Within B3PW91, wurtzite InP (P63mc) (strained +6.75% in shear between [11-20] and [1-100]) is found to have a computed direct band gap of 1.260 eV. When InP (P63mc) is measured, the band gap is 1.42 eV (nanostructure, 300 K, photoluminescence).
MgHfTiO5 (Amm2) (-1% biaxial strain in the (100) plane) was studied in DFT (PBE), where its computed direct band gap equals 3.318 eV.